Calculated properties

In (Pm-3m) by DFT (PBE) => density of states within about 0.2 eV of the Fermi energy 0.560 states/eV per atom, average Fermi velocity 13.10 10⁵ m/s, elastic modulus C11 73.22 GPa, elastic modulus C12 13.97 GPa, elastic modulus C44 -5.61 GPa
B2 ZrOs by WC => density of states within about 0.2 eV of the Fermi energy 0.206 states/eV per atom, average Fermi velocity 9.333 10⁵ m/s
W6AlSi (Pm-3) by r2SCAN meta-GGA => density of states within about 0.2 eV of the Fermi energy 0.437 states/eV per atom
HfRuN2 (P-6m2) by DFT-LDA => density of states within about 0.2 eV of the Fermi energy 0.653 states/eV per atom, average Fermi velocity 2.880 10⁵ m/s
Ga2TeS (R-3m) by SCAN => density of states within about 0.2 eV of the Fermi energy 0.423 states/eV per atom, average Fermi velocity 8.674 10⁵ m/s
Ga-II (I-43d), -1% biaxial strain in the (111) plane by revPBE+D3(BJ) => density of states within about 0.2 eV of the Fermi energy 0.398 states/eV per atom
InScAsI (P-6m2) by MS2 => density of states within about 0.2 eV of the Fermi energy 0.405 states/eV per atom
Li2AuSn (F-43m) by optB88-vdW => density of states within about 0.2 eV of the Fermi energy 0.262 states/eV per atom, average Fermi velocity 10.25 10⁵ m/s
PdIr3GeSi3 (Pm) by DFT (PBE) => density of states within about 0.2 eV of the Fermi energy 0.234 states/eV per atom
B2 FeRh (Pm-3m) by SCAN => density of states within about 0.2 eV of the Fermi energy 0.791 states/eV per atom, average Fermi velocity 3.308 10⁵ m/s, spin polarisation of the electronic states near the Fermi level -80.63 %, largest atomic spin magnetic moment 3.382 μ_B [observed: ordered moment 3.2 μB (CsCl type, for Fe, ferromagnetic phase, above transition, neutron diffraction)]
La2AgInSb4 (P-4m2) by TPSS => density of states within about 0.2 eV of the Fermi energy 0.413 states/eV per atom
HfMoSi2C4 (P3m1), -3% biaxial strain in the (0001) plane by RPBE (remark: doubtful) => density of states within about 0.2 eV of the Fermi energy 0.257 states/eV per atom
PtTiSi (F-43m) by DFT (PBEsol) (remark: doubtful) => density of states within about 0.2 eV of the Fermi energy 0.936 states/eV per atom, spin polarisation of the electronic states near the Fermi level 37.73 %
Gd2TiN3 (Immm) by DFT (PBEsol) => density of states within about 0.2 eV of the Fermi energy 0.290 states/eV per atom, spin polarisation of the electronic states near the Fermi level -28.55 %, largest atomic spin magnetic moment 6.755 μ_B
cubic CoZrF6 (Fm-3m) by DFT-LDA (remark: doubtful: the run may have ended in a false, metastable or unconverged electronic or spin state) => density of states within about 0.2 eV of the Fermi energy 0.887 states/eV per atom
ZrVAs2Cl2, sheet by revPBE => density of states within about 0.2 eV of the Fermi energy 0.667 states/eV per atom
hcp Au (P63/mmc) by TPSS => density of states within about 0.2 eV of the Fermi energy 0.304 states/eV per atom, average Fermi velocity 12.96 10⁵ m/s
Co2ZrV2 (I4/mmm) by r2SCAN meta-GGA => density of states within about 0.2 eV of the Fermi energy 0.584 states/eV per atom
LaMn2Li3 (P6/mmm) by WC (remark: not the ground state) => density of states within about 0.2 eV of the Fermi energy 0.910 states/eV per atom, spin polarisation of the electronic states near the Fermi level -36.43 %, largest atomic spin magnetic moment 3.317 μ_B
LiMg2Hg (Fm-3m) by r2SCAN+D3(BJ) => density of states within about 0.2 eV of the Fermi energy 0.238 states/eV per atom, average Fermi velocity 11.67 10⁵ m/s, G_H 34.79 GPa, VRH Young's modulus 85.09 GPa, elastic modulus C11 72.95 GPa, elastic modulus C12 40.35 GPa
Nb4VC5 (R-3m) by optB88-vdW => density of states within about 0.2 eV of the Fermi energy 0.430 states/eV per atom
CoBiTe (P2/m) by DFT (PBE) => density of states within about 0.2 eV of the Fermi energy 0.559 states/eV per atom
L10 FePd by DFT (PBE) => density of states within about 0.2 eV of the Fermi energy 0.690 states/eV per atom, average Fermi velocity 4.634 10⁵ m/s, spin polarisation of the electronic states near the Fermi level -61.87 %, largest atomic spin magnetic moment 2.963 μ_B, ħω_p (directional average) 6.409 eV, ħω_p,ab 6.471 eV [observed: ordered moment 3.01 μB (for Fe, extrapolated from room temperature to 0 K, by neutron diffraction)]
Pd3CoSe2Te2 (P3m1), +2.4% biaxial strain in the (0001) plane, other dimensions held by r2SCAN+rVV10 => density of states within about 0.2 eV of the Fermi energy 0.705 states/eV per atom